At the EAM (force field) level, tetragonal FeCo2Pd (P4/mmm) shows an incompressibility of 166 GPa.
At the Stillinger-Weber (force field) level, Hg4SeTe3 (R3m) shows an incompressibility of 44 GPa.
At the MACE-MPA-0 (machine-learned potential) level, cubic dinickel silicide (Ni2Si) (Fm-3m) (on the lattice of Pd2Si) shows an incompressibility of 49 GPa. When unstrained Ni2Si (orthorhombic Pbnm, Pnma) is measured, the bulk modulus is 147 GPa (x-ray diffraction).
At the PET-OMat-S (machine-learned potential) level, Mg2Cd4S3Te3 (P3m1) shows an incompressibility of 42 GPa.
At the AM05 level, cubic TaNiSi (F-43m) shows an incompressibility of 207 GPa.
According to GGA-PBEsol, cubic YCu2Lu (Fm-3m) has an incompressibility of 83 GPa.
At the PET-OMat-S (machine-learned potential) level, Ti5SnN6 (C2/m) shows an incompressibility of 235 GPa.
According to GGA-PBEsol, cubic niobium nitride (NbN) (Fm-3m) (on the lattice of ZrN) has an incompressibility of 191 GPa. In experiments on NbN (Fm-3m), the bulk modulus is 319 GPa (on a polycrystal).
According to GGA-PBEsol, tetragonal scandium phosphate (ScPO4) (I-4) (remark: doubtful) has an incompressibility of 34 GPa.
According to MACE-MPA-0+D3(BJ) (machine-learned potential), trigonal Ba2SrTi3O9 (P-3m1) has an incompressibility of 181 GPa.
At the PET-OMat-S (machine-learned potential) level, zinc blende indium phosphide (F-43m) shows an incompressibility of 58 GPa. In the lab, InP (F-43m) shows a bulk modulus of 72.5 GPa.
According to GFN1-xTB (tight binding), hexagonal boron phosphide (BP) (P63/mmc) has an incompressibility of 77 GPa. Experiment gives BP (cubic, F-43m) a bulk modulus of 165 GPa.
At the DFT-LDA level, monoclinic Cu4InGa3O8 (C2/m) shows an incompressibility of 172 GPa.
According to SevenNet-l3i5 (machine-learned potential), monoclinic BiSbTe3 (Cc) has an incompressibility of 16 GPa.
According to MACE-MPA-0 (machine-learned potential), rhombohedral NiAgCu2 (R-3m) has an incompressibility of 123 GPa.
At the SevenNet-0 (machine-learned potential) level, monoclinic SnSiO4 (P21) shows an incompressibility of 12 GPa.
At the PET-OMat-S (machine-learned potential) level, cubic iron (Fe) (Fm-3m) shows an incompressibility of 108 GPa. In the lab, Fe (Im-3m) shows a bulk modulus of 169.8 GPa (293 K, soft iron).
According to MACE-MPA-0 (machine-learned potential), tetragonal LaYTi2O6 (P4/mmm) has an incompressibility of 210 GPa.
According to GFN1-xTB (tight binding), trigonal W2Mo2Se7Te (P3m1) has an incompressibility of 54 GPa.
According to PET-OMAD-S (machine-learned potential), Zn3MoN4 (Pmc21) has an incompressibility of 118 GPa.
At the PET-OMat-S (machine-learned potential) level, orthorhombic Fe3CoPt4Ag4 (Pmm2) shows an incompressibility of 141 GPa.
At the GGA-PBE level, Cu3SSe2 (Cmcm) shows an incompressibility of 71 GPa.
At the PET-OMat-S (machine-learned potential) level, tetragonal ErSbO4 (I-4m2) shows an incompressibility of 141 GPa.
According to PET-OMat-S (machine-learned potential), Ru3Co2Ni (P-3m1) has an incompressibility of 233 GPa.